- LiCuSn2Te2Se (space group P63mc): HSE06 cell volume per atom 25 Å3/atom
- TlY4InTe8 (space group R-3m, No. 166): vdW-DF3-opt2 cell volume per atom 33 Å3/atom
- LiBeN (space group P6_3/mmc, No. 194): HSE06+D3 cell volume per atom 7 Å3/atom [experiment: LiBeN (P21/c): volume 8.58 Å³/atom (diffraction)]
- Pd5TlAs (space group P4/mmm): r2SCAN cell volume per atom 17 Å3/atom
- Cs2W3Mo3Te6 (space group P-6, No. 174): r²SCAN+rVV10 cell volume per atom 29 Å3/atom
- Hf2BTe MAX phase: r2SCAN cell volume per atom 19 Å3/atom
- Zr3TiNb4O12N4 (space group P1, No. 1): HSE06 cell volume per atom 11 Å3/atom
- BiScCl6 (space group C2): r2SCAN cell volume per atom 30 Å3/atom
- NaCaWReO8 (space group I-4, No. 82): r2SCAN cell volume per atom 13 Å3/atom
- cesium perrhenate (space group P2_1/c, No. 14): PBE0 cell volume per atom 24 Å3/atom
- pyrite-type CdSe2 (space group Pa-3): HSE06 cell volume per atom 25 Å3/atom
- Mg2HfZr3N6 (space group C2/m): r2SCAN cell volume per atom 12 Å3/atom
- Ru2VO6 (space group P4_2/mnm, No. 136): r2SCAN cell volume per atom 10 Å3/atom
- Nb2CoB2 (space group Immm, No. 71): r2SCAN cell volume per atom 11 Å3/atom
- MgPdI4 (space group P-1): LDA cell volume per atom 31 Å3/atom
- LaZn2Ga2 (space group I4/mmm, No. 139): PBEsol cell volume per atom 19 Å3/atom
- IrBeB3 (space group Pmn2_1, No. 31): PBEsol cell volume per atom 8 Å3/atom
- Mn2NiBe (space group P4/nmm), no spin: r2SCAN cell volume per atom 10 Å3/atom
- Bi2OI4 (space group P-1, No. 2): r²SCAN+rVV10 cell volume per atom 37 Å3/atom
- Ca4AuTe3 (space group Pm-3m): r2SCAN cell volume per atom 31 Å3/atom
- Tb4Mn3GeO14 (space group R-3m): r²SCAN+rVV10 cell volume per atom 11 Å3/atom
- Ti2Sn8O5 (space group P2_1, No. 4): r2SCAN cell volume per atom 24 Å3/atom
- Sn3RuS4 (space group P6_3mc, No. 186): r2SCAN cell volume per atom 25 Å3/atom
- Cs5Tl3Ni8Cr12O48 (space group R3, No. 146): r²SCAN+U cell volume per atom 15 Å3/atom
- Sc5MoTcC7 (space group Amm2): r2SCAN cell volume per atom 12 Å3/atom
- Ca2YN2 (space group P-3m1, No. 164): r2SCAN cell volume per atom 20 Å3/atom
- HgCdTe2 (space group F-43m, No. 216): r²SCAN+rVV10 cell volume per atom 35 Å3/atom
- half-Heusler LuNiSb (space group F-43m, No. 216): r2SCAN cell volume per atom 20 Å3/atom [experiment: volume 20.04 Å³/atom (diffraction)]
- LiSbS2 (space group R-3m, No. 166): r2SCAN cell volume per atom 20 Å3/atom
- Sn2WS2 (space group P-6m2, No. 187): vdW-DF-cx cell volume per atom 22 Å3/atom
- Ti2NbO5N (space group P2_1/c, No. 14): r2SCAN cell volume per atom 10 Å3/atom
- Ba6LaY(BO3)6 (space group R-3, No. 148): r2SCAN cell volume per atom 15 Å3/atom